Computed values

Compound; Space group; Theory; Volume [Å³/atom]; observed
Tm₂MgCS₂; P3̄m1, No. 164; r²SCAN+rVV10; 18; -
Ni₄Ga₂Ge₅; R3̄m, No. 166; r2SCAN; 15; -
LiSn₂O₃(OH)₃; Cm, No. 8; r²SCAN+rVV10; 10; -
A15 Zr₃Au; -; r2SCAN; 21; volume = 20.64 Å³/atom (diffraction)
CdZn₁₄Al; P6̄m2, No. 187; r²SCAN+rVV10; 15; -
YAlH₆; R3̄m, No. 166; r2SCAN; 8; -
ZnIn₂SiP₄; I4̄, No. 82; r²SCAN+rVV10; 22; -
Ti5O6; Cm; r²SCAN+U; 11; -